Computed values

| compound | space group | system | functional | result | expt. |
|---|---|---|---|---|---|
| AlZn2Sc3Mg3 | P-62m | at the lattice parameters of Mg3Y3Zn2Al | DFT-HSE06 | density of states within about 0.2 eV of the Fermi level 0.425 states/eV per atom | - |
| CuAu-I ordered GaInAs2 | - | +3% uniaxial deformation along [001] | DFT-HSE06 | calculated smallest direct gap 0.514 eV; energy relative to the unstrained cell 5.010 meV/atom; uniaxial stress, positive in tension 2.171 GPa | Ga0.5In0.5As (alloy, F-43m): band gap 0.72 eV (polycrystal, 300 K, direct, n = 5e16 to 2.5e18 cm-3, photoconductivity) |
| Al5P2Sb3 | I-4m2 | - | PET-MAD-S 1.6 (machine-learned potential) | volume 25.6 Å³/atom | - |
| YSeF | P4/nmm | - | B3LYP | volume 22.0 Å³/atom | YSeF (Pnma): volume 21.28 Å³/atom (diffraction) |